First-principles data

calcite-type AlBO3 | HSE06 | calculated bandgap: 7.95 eV
rhombohedral As1 S1 Se1 Ta1 (R-3m) | r2SCAN | average volume per atom: 23.4 Å³ per atom
orthorhombic Al1 B4 W2 (Immm) | r2SCAN | magnetization M: 0.00 μ_B/atom
trigonal Al1 Ba1 Pt1 Sr1 (P3m1) | r²SCAN+rVV10 | theoretical density: 5.10 g/cm^3 | energy above the convex hull of competing phases: 76 meV/atom | E_coh: 4.13 eV/atom | D(EF): 1.07 per eV per atom
rhombohedral B2 O6 Pb1 Sn1 (R-3) | r²SCAN+rVV10 | electron DOS mass: 0.54 m_0 | lightest principal electron mass: 0.46 m_0 | maximum directional electron effective mass: 0.81 m_0 | splitting between the lowest and next conduction bands at the conduction band minimum: 1.61 eV | m*_DOS,h: 8.93 m_0 | minimum eigenvalue of the hole effective-mass tensor: 1.65 m_0
ThCr2Si2-type LuIr2Si2 (I4/mmm), (112) surface | r²SCAN+rVV10 | vacuum work function: 4.54 eV
crystal of silicon grown at 1200 °C with boron impurities at a density of 10^18.5 cm⁻³ | r²SCAN | log10 of the hole concentration in cm⁻³: 18.50 | acceptor depth: 0.0274 eV | supersaturation expressed as a chemical potential difference: -0.579 eV
cubic Na2 O3 Pb2 (I213) | r2SCAN | theoretical density: 6.97 g/cm^3 | E_coh: 3.69 eV/atom
rhombohedral Ac1 Rb1 S2 (R-3m) | r2SCAN | theoretical density: 4.72 g/cm^3 | energy above the convex hull of competing phases: -140 meV/atom | E_coh: 4.72 eV/atom
orthorhombic Al4 As4 Ge1 O18 (Cmm2), neutral point defect V_O, O-rich | r2SCAN | energy of formation: 3.57 eV
cubic antiperovskite Ca3SbN | evGW0 from r²SCAN | evGW0 direct band gap: 1.57 eV
hexagonal Mg1 O1 (P63/mmc) | r2SCAN | average volume per atom: 9.4 Å³ per atom; vs measured: Mg1 O1 (Fm-3m): volume 9.44 Å³/atom (diffraction)
monoclinic Ca1 O9 P2 S1 (P21) | r2SCAN | average volume per atom: 13.2 Å³ per atom
tetragonal As1 Ta1 (I41md) | r2SCAN | magnetization M: 0.00 μ_B/atom
Ti2GaC MAX phase (P63/mmc) | PBEsol | theoretical density: 5.52 g/cm^3 | D(EF): 0.32 per eV per atom
tetragonal Cl5 Cu1 Li4 (I4/m) | HSE06 | calculated direct band gap: 4.87 eV